Computed values

DFT (PBEsol) gives PtPd2Cd [C2/m] (biaxially strained by +2.25% in the (100) plane) a lattice constant a of 9.024 Å, a lattice constant b of 2.897 Å, a lattice constant c of 4.988 Å, a density of 13.49 g/cm³, a mean distance to the nearest neighbour of 2.754 Å and a shortest distance from Pt to its first shell of neighbours of 2.744 Å. PET-OMat-S (machine-learned potential) predicts that Co2WMoO8 [P2] has a bulk modulus of 142 GPa. PET-MAD-S 1.6 (machine-learned potential) gives Hf2ZrTiO8 [Cmm2] (-2% uniaxial deformation along [100]) a volume of 11.9 Å³ per atom. rev-vdW-DF2 predicts that Pb4S3Se [Imm2] has a formation energy of -0.60 eV per atom. DFT (PBE) predicts that NiCuAl2 [P4/mmm] (biaxially strained by +2% in the (001) plane) has a strain normal to the (001) plane of -2.625 %. DFT (PBEsol) gives Mg3Cd3S4Se2 [Cm] a formation energy of -0.94 eV per atom. DFT (PBEsol) predicts that Zr2HfO6 [I4/mmm] (under 3 GPa pressure) has a volume of 10.6 Å³ per atom. DFT (PBEsol) predicts that Pb4Ga [I4/mmm] has a volume of 27.7 Å³ per atom. DFT-LDA gives Si2CGe [R3m] (biaxially strained by -0.5% in the (0001) plane) a volume of 14.4 Å³ per atom. DFT (PBE) predicts that Pt3Ge3BC [Amm2] (remark: doubtful) has a density of states within about 0.2 eV of the Fermi level of 0.365 states/eV per atom. rVV10 predicts that SnHgS2 [Pm] (remark: without LO-TO splitting) has a highest zone-center phonon of 190 cm⁻¹. DFT (PBEsol) predicts that an ultrathin sheet of MnGaAlTe4 (remark: doubtful: it includes the strain energy of another functional's geometry) has a formation energy of -0.10 eV per atom. PBE+U predicts that Cs2TlFeF6 [Fm-3m] has a volume of 20.6 Å³ per atom. DFT (PBEsol) gives Ca2ZrTiO6 [P4/mmm] a formation energy of -3.19 eV per atom. BLYP predicts that NaLiAs2F12 [R-3m] (under 6 GPa pressure) has a theoretical band gap of 5.08 eV. PET-OMAD-S (machine-learned potential) gives In5PAs4 [R3m] (under +3.38% shear between [11-20] and [1-100]) an energy relative to the unstrained cell of 2.927 meV/atom and a shear stress of 0.987 GPa. DFT (PBEsol) gives Pb2BiTaO6 [Amm2] (biaxially strained by -1% in the (001) plane) an electron effective mass of 0.53 electron masses. DFT (PBE) gives ScGaN2 [P3m1] a volume of 13.2 Å³ per atom. DFT (PBE) predicts that PdNi7Ge7Si [Pm] (biaxially strained by -0.8% in the (001) plane) has a lattice constant a of 5.340 Å, a lattice constant b of 3.480 Å, a lattice constant c of 11.90 Å, a density of 7.914 g/cm³, a mean distance to the nearest neighbour of 2.359 Å and a shortest distance from Ni to its first shell of neighbours of 2.285 Å. DFT-LDA predicts that ZrCo2 [Fd-3m] has a volume of 12.8 Å³ per atom. Measurements on it find a volume of 13.89 Å³/atom (diffraction). DFT (PBE) gives Cr3Si-type Nb3Si (under 6 GPa pressure) a density of states within about 0.2 eV of the Fermi level of 1.292 states/eV per atom. DFT (PBEsol) gives Cu5ZnO6 [Amm2] a volume of 10.6 Å³ per atom. PET-MAD-S 1.6 (machine-learned potential) gives Cu4S2SeTe [P3m1] a volume of 19.6 Å³ per atom. GW (G₀W₀@PBE) predicts that HfZr3O8 [P-4m2] has a theoretical band gap of 5.69 eV.